Calculated properties

Formula	Space group	System	experiment	Functional	Remark	Result
Ba2MnFeO6	P4/mmm	-	-	HSE06	-	largest atomic spin magnetic moment 3.501 Bohr magnetons
La4Fe7Si6	Im-3m	-	-	PBE	-	largest atomic spin magnetic moment 2.740 Bohr magnetons
manganese cobalt titanium oxide (Mn$_{3}$CoTi$_{2}$O$_{8}$)	#24	-	-	r2SCAN	-	largest atomic spin magnetic moment 4.490 Bohr magnetons
NiK$_{2}$Ge$_{2}$O$_{6}$	#20	-	-	r2SCAN	-	largest atomic spin magnetic moment 1.650 Bohr magnetons
copper manganese fluoride (Cu$_{5}$MnF$_{8}$)	#166	-	-	PBE+U	-	largest atomic spin magnetic moment 4.670 Bohr magnetons
europium hydride (EuH$_{2}$)	#136	-	-	r2SCAN	-	largest atomic spin magnetic moment 6.485 Bohr magnetons
FeNbO2Se2	P2/m	spins alternating (010) planes	-	rev-vdW-DF2	-	largest atomic spin magnetic moment 3.228 Bohr magnetons; energy relative to the ferromagnetically initialized state -2.52 meV per Fe atom
ilmenite-type MnGeO$_{3}$	-	-	ordered moment 4.6 μB (for Mn, 4.2 K, time-of-flight neutron powder diffraction)	PBEsol	-	largest atomic spin magnetic moment 4.279 Bohr magnetons
manganese bismuth selenide (MnBi$_{2}$Se$_{4}$)	-	two-dimensional crystal	-	PBEsol	-	largest atomic spin magnetic moment 4.128 Bohr magnetons
cesium manganese cobalt fluoride (Cs$_{3}$MnCo$_{2}$F$_{9}$)	#194	-	-	PBE+U	-	largest atomic spin magnetic moment 4.660 Bohr magnetons
copper indium tin oxide (CuInSn$_{2}$O$_{6}$)	#38	-	-	HSE03	-	largest atomic spin magnetic moment 0.041 Bohr magnetons
MnCl3	-	sheet	-	HSE06	-	largest atomic spin magnetic moment 3.924 Bohr magnetons
pyrochlore Mn$_{2}$Y$_{2}$O$_{7}$	-	-2.25% uniaxial strain along [001], other dimensions held	-	PBEsol	-	largest atomic spin magnetic moment 2.454 Bohr magnetons; E$_{strained}$ − E$_{unstrained}$ 6.460 meV/atom; uniaxial stress σ (positive in tension) -8.375 GPa
CoGeH$_{3}$	#63	on the lattice of CoSnH3	-	rev-vdW-DF2	doubtful	largest atomic spin magnetic moment 0.019 Bohr magnetons
hexagonal FeTe	P63/mmc	-	FeTe (P4/nmm): ordered moment 2 μB (for Fe)	HSE06	-	largest atomic spin magnetic moment 2.851 Bohr magnetons
VOCl	-	two-dimensional crystal	-	r2SCAN+rVV10	-	largest atomic spin magnetic moment 1.875 Bohr magnetons
cobalt zinc oxide (CoZnO$_{2}$)	#156	P3m1 order with 50% unlike pairs	-	PBE+U	-	largest atomic spin magnetic moment 2.758 Bohr magnetons
lanthanum scandium iron oxide (La$_{2}$ScFeO$_{6}$)	#6	-	-	WC	-	largest atomic spin magnetic moment 3.460 Bohr magnetons
copper iron fluoride (CuFeF$_{3}$)	#14	-	-	r2SCAN	-	largest atomic spin magnetic moment 3.680 Bohr magnetons
spinel Cr$_{2}$FeS$_{4}$	#227	-	ordered moment 4.2 μB (for Fe, at 4.2 K, by neutron diffraction, on a powder)	PBEsol	not the ground state	largest atomic spin magnetic moment 3.030 Bohr magnetons
neodymium lanthanum bromide (NdLaBr$_{4}$)	-	two-dimensional crystal, +6% biaxial strain in its plane	-	RPBE	-	largest atomic spin magnetic moment 4.105 Bohr magnetons
NiSr$_{2}$TeO$_{6}$	#87	+1% uniaxial strain along [001], other dimensions held	-	r2SCAN	not the ground state	largest atomic spin magnetic moment 1.669 Bohr magnetons
nickel cadmium oxide (Ni$_{11}$CdO$_{16}$)	#115	-	-	PBE+U	-	largest atomic spin magnetic moment 2.020 Bohr magnetons
GdFe2BC	Cmcm	-	-	PBE+U	-	largest atomic spin magnetic moment 6.890 Bohr magnetons
2H-MnBaO$_{3}$	#194	-	ordered moment 1.31 μB (for Mn, 1.7 K, neutron powder diffraction)	PBE	not the ground state	largest atomic spin magnetic moment 2.450 Bohr magnetons
Sr-Cr-Ga compound SrCr$_{2}$Ga$_{2}$	#22	-	-	PBE	-	largest atomic spin magnetic moment 3.200 Bohr magnetons
Sr2LaRuO6	R-3	-	-	HSE06@PBE	not the ground state	largest atomic spin magnetic moment 2.008 Bohr magnetons
Ba3IrMn2O9	R3m	-4.5% biaxial strain in the (0001) plane	-	RPBE	-	largest atomic spin magnetic moment 2.471 Bohr magnetons
Gd-Rh-Zn compound Gd$_{3}$Rh$_{3}$Zn$_{8}$	#71	-	-	PBE+U	-	largest atomic spin magnetic moment 6.970 Bohr magnetons
monoclinic CuF2	P21/c	-	ordered moment 0.75 μB (for Cu, at 1.9 K, by neutron diffraction, on a powder)	PBE	not the ground state	largest atomic spin magnetic moment 0.731 Bohr magnetons
sodium silver manganese oxide (NaAgMnO$_{2}$)	#66	-	-	PBE+U	-	largest atomic spin magnetic moment 4.430 Bohr magnetons
Ta-Co compound TaCo$_{2}$	#227	on the lattice of HfCo2	-	LDA	-	largest atomic spin magnetic moment 0.330 Bohr magnetons